Computed values

* monoclinic SnCSi2O8 (No. 5), under biaxial strain of -1.5% in the (001) plane: DFT (PBEsol) (remark: doubtful) hole mass (harmonic mean over directions) 3.373 m_e
* tetragonal ordered Hf0.5Zr0.5O2 (No. 115), under biaxial strain of -1.5% in the (100) plane: r2SCAN meta-GGA static dielectric constant 96.9; vs experimental value: Hf0.5Zr0.5O2 (alloy, mixed orthorhombic/tetragonal): static permittivity 61 (298 K, 10 nm ALD film, oxygen-deficient (0.1 s ozone dose), 1 kHz, zero bias, small-signal capacitance)
* trigonal BeZnSe2 (No. 156): HSE06@PBE computed band gap 3.35 eV
* cubic perovskite YAlO3 (Pm-3m), at 2 GPa: PET-OMat-S (machine-learned potential) enthalpy relative to the R-3c structure 103.1 meV/atom
* cubic VGa3 (No. 223): DFT (PBEsol) (remark: not the ground state; doubtful) density 6.891 g/cm³, mean distance to the nearest neighbour 2.576 Å, lattice constant a 5.005 Å, mean distance from the Ga site to its 14 nearest neighbours 2.908 Å
* monoclinic VSnS4 (No. 10), under biaxial strain of -1.5% in the (100) plane: DFT-LDA density of states within about 0.2 eV of the Fermi level 0.462 states/eV per atom, spin polarisation near the Fermi level 47.78 %, largest spin moment on one atom 0.803 μB
* HfSnS4, ultrathin sheet: HSEsol computed band gap 1.13 eV
* 4H-silicon carbide, under an applied pressure of 8 GPa: DFT (PBEsol) volume 10.0 Å³ per atom; vs experimental value: SiC (27-layer polytype, R3m) at ambient pressure: volume 10.34 Å³/atom (diffraction)
* hexagonal GaBNAs (No. 187), under an applied pressure of 0.5 GPa: PET-MAD-S 1.6+D3(BJ) (machine-learned potential) volume 17.0 Å³ per atom
* InGaAl2Se6 (P-3m1): DFT-LDA volume 23.2 Å³ per atom
* orthorhombic Cs2PbSnICl5 (No. 47): PET-MAD-S 1.6+D3(BJ) (machine-learned potential) formation energy -1.66 eV per atom
* Pb2SnTiO6 (P21/c), -1.5% biaxial strain in the (001) plane: DFT-LDA hole mass (harmonic mean over directions) 0.634 m_e